Calculated properties

According to GGA-PBEsol, rock-salt GaTe in Fm-3m has a volume of 24.4 Å³ per atom. Experiment gives GaTe (C2/m) a volume of 29.94 Å³/atom (diffraction).
At the r2SCAN+D3(BJ)-ATM level, InZn$_3$Ca$_2$ in Cm, #8 shows a volume of 21.9 Å³ per atom.
According to PET-OMat-S (machine-learned potential), NiCo$_3$Zr$_4$Si$_4$ in Pm, #6 has a volume of 14.9 Å³ per atom.
According to r²SCAN, Pb$_4$Se$_3$Te in P4/mmm, #123 has a volume of 30.9 Å³ per atom.
According to r²SCAN, CdMg$_2$CaTe$_4$ in I4/mmm, #139 has a volume of 28.6 Å³ per atom.
At the GGA-PBEsol level, TaVSi2AsP in P4mm shows a volume of 14.4 Å³ per atom.
At the r²SCAN level, SnGe$_2$Se$_2$Te in Cmc2$_1$, #36 shows a volume of 28.5 Å³ per atom.
According to PET-OMat-S (machine-learned potential), AlAu$_2$Ca$_2$ in C2/c, #15 has a volume of 23.9 Å³ per atom.